formula & symmetry & system & functional & remark & result & observed \\
\hline
magnesium scandium zirconium oxide MgSc$_{2}$ZrO & P4/mmm, no. 123 & - & vdW-DF-C09 & - & electronic density of states near the Fermi level (within about 0.2 eV) 0.618 states/eV per atom & - \\
L12 titanium trialuminide & - & - & PBEsol & - & theoretical electronic band gap 0.00 eV & TiAl3 (phase not stated): band gap = 0 eV (metallic, no gap) \\
V-Pb compound VPb & P2$_{1}$3, no. 198 & - & LDA & - & formation enthalpy 0.44 eV/atom & - \\
disodium hexachloropalladate & R$\bar{3}$, no. 148 & - & PET-MAD-S 1.6+D3(BJ) (machine-learned potential) & - & formation enthalpy -1.31 eV/atom & - \\
cesium sodium osmium oxide CsNaOsO$_{4}$ & I$\bar{4}$, no. 82 & +1% axial strain in the [001] direction & HSE06 & - & cell parameter a 6.418 Å; lattice constant c 8.197 Å; volumetric mass density 4.034 g/cm^3; mean nearest-neighbour (NN) spacing 2.067 Å; minimum first-shell coordination distance d$_{min}$ of O 1.779 Å; longest O bond length in the first coordination shell 1.779 Å & - \\
lanthanum aluminum fluoride LaAlF$_{6}$ & Fm$\bar{3}$m, no. 225 & -2% axial strain in the [110] direction & HSE06 & - & theoretical electronic band gap 9.26 eV & - \\
barium bismuth oxide & Pm$\bar{3}$m, no. 221 & at p = 6 GPa & HSE12s & - & electronic density of states near the Fermi level (within about 0.2 eV) 0.116 states/eV per atom & - \\
yttrium scandium bismuth selenide Y$_{2}$Sc$_{2}$BiSe$_{3}$ & Cmmm, no. 65 & - & PBEsol & without LO-TO splitting & highest phonon wavenumber at q = 0 (without LO–TO splitting) 237 cm-1 & - \\
Fe-Mn-Ni compound Fe$_{3}$MnNi$_{12}$ & P4/mmm, no. 123 & - & PET-OMat-S (machine-learned potential) & - & formation enthalpy -0.10 eV/atom & - \\
Pt-Sn compound PtSn$_{4}$ & Ccce, no. 68 & -0.5% axial strain in the [100] direction & r2SCAN & - & volume 23.9 Å³ per atom & unstrained PtSn4 (Ccce): volume = 23.39 Å³/atom (diffraction) \\
Cd$_{4}$OS$_{3}$ & Pmn2$_{1}$, no. 31 & +1.5% axial strain in the [100] direction & PBEsol & - & volume 22.4 Å³ per atom & - \\
TaTiMn4B2 & Amm2 & +2.4% uniaxial strain along [100] & r2SCAN & doubtful & net spin moment 1.12 Bohr magnetons per atom & - \\